First-principles data

Compound  Symmetry  System  Theory  Remark  Result  measured
Y4CoPtPd  P2/m  -  HSEsol+SOC  -  cell volume per atom 22 Å³/atom  -
Sc2In3YP6  P3m1  -  HSE  doubtful: it includes the strain energy of another functional's geometry  formation energy -0.8 eV per atom  -
H2Zn2O3  P-3m1  -  rev-vdW-DF2  -  cell volume per atom 9 Å³/atom  -
monoclinic barium bismuthate  C2/m  -  HSE  -  computed minimum direct band gap 2.031 eV  -
moissanite-6H (silicon carbide)  -  +3.6% shear strain between [11-20] and [1-100]  r²SCAN  -  conduction-band effective mass 0.47 m0  unstrained SiC (6H, P63mc): electron mass 0.69 m_e
C5H5FBrN  P21/m  -  r²SCAN-L  -  computed band gap 2.5 eV  -
YZrCo2  P4/mmm  -  rev-vdW-DF2+U  doubtful  net spin moment 0.2 μB/atom  -
La3MnAlS7  P63  no spin  HSE12  -  computed band gap 0.6 eV  -
MoFeIr2  P4/mmm  +2.4% uniaxial strain along [001]  r²SCAN+SOC  -  average DOS within approximately ±0.2 eV of the Fermi level 0.661 states/eV per atom; average Fermi velocity 4.116 10⁵ m/s; ΔE vs. the undeformed cell 10.10 meV atom⁻¹; uniaxial stress (tension positive) 9.788 GPa  -
LuCu4Al8  I4/mmm  -  GGA-PBEsol  -  average DOS within approximately ±0.4 eV of the Fermi level 0.265 states/eV per atom  -
TiSe2 (titanium diselenide)  R-3m  +0.8% biaxial strain in the (0001) plane  r²SCAN+rVV10  doubtful: the average over energy may be far from the value at the Fermi level itself, and can even change the other way  average DOS within approximately ±0.2 eV of the Fermi level 0.208 states/eV per atom  -
Sn2GeSe3  C2/m  C2/m order  MS1  doubtful: it includes the strain energy of another functional's geometry  energy relative to the Immm ordering -2.662 meV atom⁻¹  -
MoCu3Se4  P-43m  -  GGA-PBEsol  -  bulk modulus K 36 GPa  -
Cu2HgSiS4  I-42m  at 6 GPa  HSE  -  conduction-band effective mass 0.23 m0  -
MnRuSi  Cm  on the lattice of MnFeSi  GGA-PBEsol  -  computed band gap 0.0 eV  -
V3Pt  Pm-3m  -  GGA-PBEsol  -  cell volume per atom 14 Å³/atom  volume 15.04 Å³/atom (diffraction)
KRhSe2  R-3m  +2% uniaxial strain along [0001]  r²SCAN  -  harmonic mean of the directional hole effective masses 1.279 m0; ΔE vs. the undeformed cell 1.533 meV atom⁻¹; uniaxial stress (tension positive) 1.160 GPa  -
Li3MgPt4Zn4  Cm  -  PET-OMat-S (machine-learned potential)  -  G_VRH 39.98 GPa; Young's modulus E in the Hill approximation 106.2 GPa; polycrystalline Poisson's ratio ν (Hill average) 0.328; polycrystalline longitudinal elastic wave velocity vl 3.870 km/s; transverse acoustic velocity vT in polycrystalline form 1.957 km/s; Debye temperature from elastic constants 268.4 K  -
Ti5Mo4Cu  P4/mmm  -  EAM (force field)  without LO-TO splitting  highest optical phonon frequency at Γ 253 cm-1  -
Ag5Ni3  Amm2  -  GGA-PBEsol  -  formation energy 0.2 eV per atom  -
PtCu2  P-3m1  -  r²SCAN  -  average DOS within approximately ±0.2 eV of the Fermi level 0.341 states/eV per atom; average Fermi velocity 8.654 10⁵ m/s  -
CoCu  Pm-3m  -  MS-B86bl  -  net spin moment 0.9 μB/atom  -
Pb4MnSe2Te3  I4mm  +2.4% biaxial strain in the (001) plane, other dimensions held  r²SCAN+rVV10  not the ground state  maximum spin magnetic moment on a single atom 4.591 μ_B; ΔE vs. the undeformed cell 12.78 meV atom⁻¹; mean in-plane stress σ∥ (positive = tensile) 2.620 GPa  -
MgScCuZn  F-43m  -  r²SCAN  -  computed band gap 0.0 eV  -
Xe (xenon)  P63/mmc  -1.2% biaxial strain in the (0001) plane  HSE06+D3  -  computed band gap 7.4 eV  unstrained Xe (solid, Fm-3m): band gap 9.3 eV (55 K)
PbSrBiSbO6  F-43m  -  r²SCAN  -  harmonic mean of the directional hole effective masses 0.631 m0  -
Co2CuPtNi2Si6  Pm  -  MS-PBEl  -  average DOS within approximately ±0.4 eV of the Fermi level 0.451 states/eV per atom  -
Hf8Ru3Pd  P4/mmm  -  PET-OMat-S (machine-learned potential)  -  bulk modulus K 144 GPa  -
GeTa4C4Sn  I-4  -  PET-OMat-S (machine-learned potential)  -  c44 14.99 GPa; polycrystalline Poisson's ratio ν (Hill average) 0.445; polycrystalline longitudinal elastic wave velocity vl 3.862 km/s; transverse acoustic velocity vT in polycrystalline form 1.213 km/s; Debye temperature from elastic constants 161.7 K  -
HfTiGe  P4/nmm  on the lattice of HfTiSi  SCAN+rVV10  -  average DOS within approximately ±0.2 eV of the Fermi level 0.737 states/eV per atom  -
La2PdPtIn2N2  P21/m  -  PET-OMat-S (machine-learned potential)  -  formation energy -0.8 eV per atom  -
CdMgZn3O5  P1  -1.2% uniaxial strain along [010]  GGA-PBEsol  -  ΔE vs. the undeformed cell 0.562 meV atom⁻¹; uniaxial stress (tension positive) -1.099 GPa  -